Simulation summary

Al4 As1 B2 Sb5 [No. 156] by mBEEF -> volume 24.5 Å³ per atom
PdPt2Bi2 [R-3m], -1% biaxial strain in the (0001) plane by r2SCAN (remark: without LO-TO splitting) -> highest zone-center phonon frequency 152 cm⁻¹
manganese aluminum boride MAB phase [No. 65] by r2SCAN (remark: without LO-TO splitting) -> highest zone-center phonon frequency 920 cm⁻¹
Be1 Br1 Cl3 Cu2 [No. 8], ε_biax = -1.6% in the (010) plane by r2SCAN -> lowest optical phonon at the zone centre (negative if imaginary) 51.68 cm⁻¹
Al1 Ru3 [No. 225] by HSE06 (remark: without LO-TO splitting) -> highest zone-center phonon frequency 310 cm⁻¹
Li1 Pt1 Ti4 [No. 123], ε_biax = -2.4% in the (110) plane by r2SCAN -> density of states within about 0.2 eV of the Fermi level 0.532 states/eV per atom, energy relative to the unstrained cell 8.688 meV/atom, mean in-plane stress, positive in tension -3.620 GPa
Ag1 Cu1 In2 Ni2 [No. 156] by HSEsol -> density of states within about 0.2 eV of the Fermi level 0.327 states/eV per atom
Ca1 Na2 S1 Si1 Te3 [No. 8] by PET-OMat-S (machine-learned potential) -> shear modulus (Hill average) 6.08 GPa, Young's modulus (Hill average) 16.63 GPa, Poisson's ratio (Hill average) 0.367, longitudinal speed of sound in a polycrystal 2.772 km/s, transverse speed of sound in a polycrystal 1.271 km/s, elastic Debye temperature 138.5 K
NaHg2GaTe4 [I-42m] by r2SCAN -> formation energy -0.44 eV per atom
Ca6 S2 Se3 Te1 [No. 12] by r2SCAN -> hole mass (harmonic mean over directions) 0.468 m_e, highest zone-centre vibration of the computed cell 261.6 cm⁻¹, energy of mixing from Ca2SeTe and Ca2SeS in the R-3m structure 20.14 meV/atom
Hf1 N4 Ta1 Ti2 [No. 65] by PBEsol -> density of states within about 0.2 eV of the Fermi level 0.414 states/eV per atom, shear modulus (Hill average) 184.0 GPa, Young's modulus (Hill average) 460.5 GPa, Poisson's ratio (Hill average) 0.251, longitudinal speed of sound in a polycrystal 7.293 km/s, transverse speed of sound in a polycrystal 4.204 km/s
Cu3 Pd1 [No. 139] by BEEF-vdW -> density of states within about 0.2 eV of the Fermi level 0.317 states/eV per atom, mean Fermi velocity 8.203 10⁵ m/s, Drude plasma energy (mean over directions) 7.192 eV, Drude plasma energy (in the basal plane) 6.954 eV, Drude plasma energy (along c) 7.646 eV, resistivity times mean free path, ρλ (mean over directions) 8.702 10⁻¹⁶ Ω m²
AgZnAsO4 [I-4] by HISS -> calculated smallest direct gap 4.334 eV
Cs3KAu2AsP [Pm] by PET-OMat-S (machine-learned potential) -> volume 36.3 Å³ per atom
Cs1 F4 O2 Os1 Rb1 [No. 8], ε_biax = +3% in the (001) plane by SevenNet-l3i5 (machine-learned potential) -> volume 19.6 Å³ per atom
Sc4Zr2Al2ON [I4/mmm], on the lattice of Sc4Zr2In2ON by r2SCAN -> density of states within about 0.2 eV of the Fermi level 0.679 states/eV per atom
Hf1 Ni2 Si2 [No. 139] by r2SCAN+SOC -> density of states within about 0.2 eV of the Fermi level 0.490 states/eV per atom
In2Al2PAs3 [P3m1] by rSCAN (remark: doubtful: it includes the strain energy of another functional's geometry) -> formation energy -0.50 eV per atom
Na2CdZn3AlGaO8 [P1] by MACE-MPA-0 (machine-learned potential) -> volume 13.2 Å³ per atom
Zr5Zn [P-62m], +1.5% shear strain between [1-100] and [11-20] by HSE06 -> density of states within about 0.2 eV of the Fermi level 0.541 states/eV per atom, energy relative to the unstrained cell 0.850 meV/atom, shear stress 0.831 GPa
Mg2 Mn2 S3 Se1 [No. 160] by PBEsol (remark: not the ground state) -> lowest optical phonon at the zone centre (negative if imaginary) 36.93 cm⁻¹
IrRhPt10 [C2/m], +3% biaxial strain in the (001) plane by PET-MAD-S 1.6 (machine-learned potential) -> lowest optical phonon at the zone centre (negative if imaginary) 78.00 cm⁻¹
Ge1 Mg1 S4 Tl2 [No. 121] by PBEsol -> hole mass (harmonic mean over directions) 0.587 m_e, shear modulus (Hill average) 12.93 GPa, Young's modulus (Hill average) 34.41 GPa, elastic constant C11 53.99 GPa, elastic constant C12 18.13 GPa
Mg1 Mn3 S1 Se1 Te2 [No. 6], with the lattice vectors of MgCd3SeSTe2 by r2SCAN -> lowest optical phonon at the zone centre (negative if imaginary) 45.72 cm⁻¹
Al1 Cl6 Cs2 Li1 [No. 225] by LDA -> formation energy -2.06 eV per atom
layered lithium cobalt oxide [No. 166] by r2SCAN -> volume 7.9 Å³ per atom [experiment: volume = 8.04 Å³/atom (298 K, diffraction)]
Ag1 N2 Pd1 [No. 194] by PBEsol -> bulk modulus 178 GPa
In3GaSbAs3 [Amm2] by LDA -> formation energy -0.18 eV per atom
Na2TaBiO6 [R3], -1.6% biaxial strain in the (0001) plane by PBEsol -> energy relative to the unstrained cell 4.454 meV/atom, mean in-plane stress, positive in tension -3.632 GPa
C4 Hf1 Si1 Ti2 [No. 156], ε_biax = +1.6% in the (0001) plane by PBEsol (remark: doubtful) -> static dielectric constant 28.1
C2 Si2 Ti3 V1 [No. 156] by HSE06 -> volume 12.2 Å³ per atom
Ga4SnO8 [C2/m] by PBEsol -> mean electron effective mass 0.25 electron masses